First-principles data

## Ga3P2As (P3m1), (11-20) surface, 5.8 Å film
HSE06@PBE results
computed electronic band gap: 0.84 eV

## B2 CoFe (Pm-3m), (110) surface, 10.0 Å film
PET-OMat-S (machine-learned potential) results
surface energy per unit area: 2.31 J m-2

## B1 LiCl(110) surface, 10.7-Å-thick slab
DFT-r2SCAN results
computed lowest direct bandgap: 5.958 eV
experiment: bulk LiCl (Fm-3m): band gap 9.4 eV

## TeSe(100) surface (C2), 22.0-Å-thick slab
PET-MAD-S 1.6+D3(BJ) (machine-learned potential) results
surface energy per unit area: 0.52 J m-2

## Sn2SiGe3 (P3m1)
DFT-PBE results
electronic DOS in a window of about ±0.4 eV centered on the Fermi energy: 0.064 states/eV per atom

## ordered Cd0.5Zn0.5S(11-20) surface (P3m1), 3.9-Å-thick slab
PBE0@PBE results
ionization potential (IP): 7.40 eV

## ordered InP0.5Sb0.5 (R3m), Se_{Sb}, 1 of 7 replaced
DFT-PBEsol results
substitution energy E_sub: -0.64 eV

## ordered In0.75Al0.25N (Cm), Si_{N} (site 3 of 4), 1 of 16 replaced
DFT-PBEsol results
substitution energy E_sub: 3.87 eV

## Hf2Nb4B4C (C2)
DFT-PBE results
formation energy: -0.59 eV atom⁻¹

## NiFeMn (I4mm)
DFT-PBE results
remark: not the ground state
electronic DOS in a window of about ±0.2 eV centered on the Fermi energy: 1.383 states/eV per atom
average band velocity magnitude at EF: 2.267 10⁵ m/s
degree of spin polarisation around EF: 46.95 %
maximum local spin moment: 2.234 μB
GH: 65.66 GPa
E_Hill: 177.1 GPa
experiment: NiFeMn (alloy, Fm-3m): shear modulus 76.1 GPa (293 K)

## Al2GaInO6 (R3), neutral Vac_{Al} (site 2 of 2), 40 atoms/cell
DFT-PBE results
total spin magnetic moment of the cell: 3.001 μB
maximum local spin moment: 0.288 μB

## CuNaCl2 (P3m1)
DFT-PBE results
CBM effective mass: 0.33 m_e